Calculated properties

- thallium lead iodide(110) in Cmcm, 8.7 Å thick film: r²SCAN computed energy gap 2.90 eV [experimental value: bulk TlPbI3 (Cmcm): band gap = 2.25 eV (single crystal)]
- Ga2AlP3(11-20) in P3m1, 7.8 Å thick film: HSE06@PBE computed energy gap 2.04 eV
- brookite titanium dioxide(010) in Pbca, 13.8 Å thick film: WC computed energy gap 2.17 eV [experimental value: bulk TiO2 (brookite, Pbca): band gap = 3.0 eV]
- HfTi2Si3C6 in P31m: GGA-PBE computed energy gap 1.11 eV
- NaCuMoN2 in P-4m2: r²SCAN+rVV10 computed energy gap 0.00 eV
- Cs2CuNbSe4 in Fddd: GGA-PBEsol computed energy gap 1.65 eV
- In3NP2 in P3m1: HSE computed energy gap 0.00 eV
- SnGeO4 in I4_1md: HSE06@PBE computed energy gap 2.85 eV
- Sn2TiSiO8 in Immm: MS2 computed energy gap 2.09 eV
- LuAP in R-3c: GGA-PBEsol computed energy gap 5.18 eV
- In2ScGaAl4O12 in P1: HSEsol computed energy gap 4.86 eV
- AlBN2 in Amm2: GW (G₀W₀@PBE) computed energy gap 4.57 eV